Computed values

We ran LDA on TiTe2 (P6_3mc, #186) (under biaxial strain of +1.5% in the (0001) plane) and found that its atomic volume is 25.7 Å3/atom. In experiments on unstrained TiTe2 (P-3m1), the volume is 26.76 Å³/atom (diffraction).
We ran HSE06 on BaSnWO6 (P312, #149) (in the unit cell of BaPtWO6) and found that its calculated minimum direct band gap is 4.266 eV.
We ran r²SCAN on Sc4Au4Sn3Ge (P-43m, #215) and found that its isotropic average of the lattice thermal conductivity tensor at 300 K is 9.094 W m-1 K-1 and its lattice thermal conductivity (κxx + κyy + κzz)/3 at 300 K with one isotope per element is 9.149 W m-1 K-1.
We ran OFR2 on FeGe2 (I4/mcm) (+2.4% biaxial strain in the (110) plane) and found that its electronic DOS in a window of about ±0.2 eV centered on the Fermi energy is 0.444 states/eV per atom, its spin polarization near the Fermi level is -3.36 % and its maximum local spin moment is 1.652 Bohr magnetons. Experimentally, unstrained FeGe2 (I4/mcm) has an ordered moment of 1.2 μB (for Fe).
When Ir4P4Te3S (R3, #146) (under biaxial strain of -3% in the (0001) plane) is calculated with HISS, the calculated E_gap is 1.76 eV.
When PdSbAs (Pmn2_1, #31) (under biaxial strain of +1.6% in the (001) plane) is calculated with optB88-vdW, the atomic volume is 23.0 Å3/atom.
When ZrNbV4 (F-43m) (+0.5% uniaxial strain along [111]) is calculated with PBEsol, the atomic volume is 15.3 Å3/atom.
When LaScTa2O8 (C2) is calculated with PBE0-1/3 (remark: without LO-TO splitting), the top zone-centre optical mode is 826 cm-1.
We ran GFN1-xTB (tight binding) on B2NAs (P-4m2, #115) (+1.6% [001] uniaxial strain) and found that its calculated minimum direct band gap is 2.338 eV.
We ran MACE-MPA-0 (machine-learned potential) on CaY2Zn2Au (I4mm, #107) and found that its ΔEf is -0.50 eV/atom.
We ran HSE06 on BaRh2Sb2 (I4/mmm, #139) and found that its lowest zone-center optical phonon frequency (negative if imaginary) is 79.12 cm-1.
When Ag6Au2Te3Se (R3, #146) is calculated with PBEsol, the transverse acoustic velocity vT in polycrystalline form is 1.166 km s⁻¹ and the Debye characteristic temperature from elastic data is 137.4 K.
When NiAs-type AuSn (+1% strain along the [0001] axis, no transverse cell relaxation) is calculated with PBEsol, the calculated E_gap is 0.00 eV. As measured, unstrained AuSn (B8_1, P63/mmc) has a band gap of 0 eV (a metal, no gap).
When delafossite PtCoO2 (under biaxial strain of +1.5% in the (10-10) plane) is calculated with r²SCAN (remark: doubtful: the average over energy may be far from the value at the Fermi level itself, and can even change the other way), the electronic DOS in a window of about ±0.2 eV centered on the Fermi energy is 0.134 states/eV per atom.
We ran PBEsol on HgAs2 (Pna2_1, #33) and found that its bulk elastic modulus is 49 GPa.
We ran LDA on Ca2HgPb (Fm-3m) and found that its atomic volume is 25.8 Å3/atom.
When cubic perovskite CsCaCl3 is calculated with BEEF-vdW, the atomic volume is 33.6 Å3/atom.
When FeCo4Ge3 (P4/mmm, #123) is calculated with r²SCAN, the second-order elastic constant C13 is 129.3 GPa, the second-order elastic constant C33 is 274.8 GPa, the second-order elastic constant C44 is 24.73 GPa, the maximum local spin moment is 3.178 Bohr magnetons and the ν_VRH is 0.388.
When Hf3C2N (I4/mmm) is calculated with PBEsol, the ν_VRH is 0.192, the longitudinal acoustic velocity (polycrystalline average) is 6.332 km s⁻¹, the transverse acoustic velocity vT in polycrystalline form is 3.908 km s⁻¹ and the Debye characteristic temperature from elastic data is 561.2 K.
We ran PBEsol on Ta2V4C3 (P3m1, #156) (remark: without LO-TO splitting) and found that its top zone-centre optical mode is 683 cm-1.
When Mg3RhAg2 (P4/mmm, #123) is calculated with r²SCAN (remark: without LO-TO splitting), the top zone-centre optical mode is 312 cm-1.
When HfAuCu4 (F-43m) (-1% biaxial strain in the (001) plane) is calculated with r2SCAN+SOC, the atomic volume is 13.4 Å3/atom.
When Ti5MoAu2 (P-4m2, #115) is calculated with r2SCAN+D3(BJ)-ATM, the ΔEf is -0.35 eV/atom.
We ran PBEsol on NiSi2 (Fm-3m) (+4.5% shear strain between [110] and [001]) (remark: without LO-TO splitting) and found that its top zone-centre optical mode is 346 cm-1.